| formula | symmetry | system | method | remark | theoretical E_g [eV] | measured |
|---|---|---|---|---|---|---|
| ZrNbSe3Te | Pm | - | revTPSS | - | 0.00 | - |
| WSi2C3 | I-4m2, #119 | (100) surface, 4.7-Å-thick slab | HSE06 | - | 0.37 | - |
| intermetallic FePd2Cu | I4/mmm, #139 | (100) surface, 3.9-Å-thick slab | HSE06 | - | 0.00 | - |
| barium zinc oxide (BaZnO2) | Pnma, #62 | (100) surface, 11.9-Å-thick slab | HSE06 | - | 2.28 | - |
| intermetallic ScMn3Ni6Cu6 | R3, #146 | - | r²SCAN | - | 0.00 | - |
| intermetallic V3W6Cr2 | C2/m, #12 | - | N12 | - | 0.00 | - |
| CdZn2SSe2 | I-4m2 | (100) surface, 8.0 Å film | r²SCAN+D4 | - | 2.06 | - |
| palladium tantalum telluride (PdTa2Te6) | C2/m, #12 | - | optPBE-vdW | - | 0.00 | - |
| Na3BaCa2Sb2Bi | Amm2, #38 | - | r²SCAN | - | 1.13 | - |
| intermetallic BaLa2Co | P-3m1, #164 | (10-10) surface, 10.5-Å-thick slab | HSE06 | - | 0.00 | - |
| manganese tantalum sulfide (MnTa2S6) | C2/m, #12 | sheet, 2-layer | HSEsol | - | 0.00 | - |
| yttrium silver selenide (YAgSe2) | P-421m, #113 | - | HSEsol | - | 1.76 | - |
| lanthanum copper oxide (La2Cu2O5) | C2/m, #12 | - | N12 | - | 0.00 | - |
| potassium hafnium hydride (K2HfH6) | P-62m, #189 | (10-10) surface, 21.7-Å-thick slab | HSE06 | - | 3.93 | - |
| ordered In0.5Ga0.5N | Pmc21, #26 | - | r²SCAN+SOC | - | 0.87 | In0.5Ga0.5N (alloy, wurtzite, P63mc): band gap = 1.75 eV (film, 295 K, optical absorption) |
| intermetallic TiAu4 | I4/m, #87 | (101) surface, 6.7-Å-thick slab | PBEsol+DMFT | - | 0.00 | - |
| U3O8 | Cmmm | (100) surface, 3.5 Å film | HSE06 | doubtful | 1.40 | U3O8 (Amm2): band gap = 1.89 eV (film, UV-vis spectroscopy) |
| palladium telluride (Pd3Te) | - | (110) film, thickness of about 14 Å, with substitution of the outermost Pd by Zr | HSEsol | - | 0.00 | - |
| TaCuZn2 | P4/mmm | (110) surface, 7.9 Å film | HSE06 | - | 0.00 | - |
| rubidium lithium zinc telluride (RbLiZnTe2) | I-4m2, #119 | - | HSE06 | - | 2.38 | - |
| intermetallic Pd4Sn | Fdd2, #43 | (100) surface, 7.2-Å-thick slab | HSE06 | - | 0.00 | - |
| intermetallic Mg3Pd3Ga2 | Cmcm, #63 | (110) surface, 7.7-Å-thick slab | HSE06 | - | 0.00 | - |
| ordered Mg0.4Cd0.6Te | C2, #5 | (100) surface, 20.4-Å-thick slab | r²SCAN | - | 1.35 | Mg0.4Cd0.6Te (alloy, F-43m): band gap = 2.35 eV (film, 5 K) |
| Rb2In2As2O | C2/m | (010) surface, 10.7 Å film | HSE06 | - | 1.39 | - |